First-principles data

Compound & Space group & Case & Method & Result & measured \\
\hline
Si5GeN8 & Pm & +1.5% biaxial strain in the (001) plane & r2SCAN & mean electron mass 0.45 m_e & - \\
wurtzite gallium mononitride & - & in the unit cell of AlN & PBE & elastic constant C33 440.3 GPa; elastic constant C44 90.06 GPa; Poisson's ratio (Hill average) 0.322; longitudinal speed of sound in a polycrystal 7.796 km/s; transverse speed of sound in a polycrystal 3.994 km/s; elastic Debye temperature 605.0 K & unstrained GaN (P63mc): Poisson's ratio 0.183 (298 K), longitudinal speed of sound 7.8 km/s (from the single-crystal elastic constants), transverse speed of sound 4.44 km/s (from the single-crystal elastic constants), Debye temperature 600 K (298 K); unstrained GaN (wurtzite, P63mc): C33 390 GPa (298 K), C44 101 GPa \\